crystal, space group, system, functional, remark, volume per atom [A^3/atom], experimental value
copper monoxide, "P4₂/mmc, No. 131", "biaxial ε∥ = +1.5%, (100) plane", vdW-DF-cx, -, 11.1, unstrained CuO (C2/c): volume = 9.85 Å³/atom (diffraction)
ZrTiPbO2, Cmcm, -, DFT (PBEsol), doubtful, 15.2, -
lead monoselenide, "P2₁/m, No. 11", at a pressure of 1.5 GPa, r2SCAN meta-GGA, -, 31.4, PbSe (Fm-3m) at ambient pressure: volume = 28.71 Å³/atom (diffraction)
Al₆CuIr, "P4/mmm, No. 123", -, OFR2, -, 14.3, -
AuTe₂S, "Cm, No. 8", -, HISS, -, 27.7, -
zinc-blende boron monophosphide, -, [110] axis strained uniaxially by -1%, DFT (PBEsol), -, 11.5, unstrained BP (F-43m): volume = 11.77 Å³/atom (diffraction)
BaTeI, "Immm, No. 71", -, PBEsol+D3(BJ), -, 39.5, -
YNaK₂I₆, "R3, No. 146", -, r²SCAN+SOC, -, 43.8, -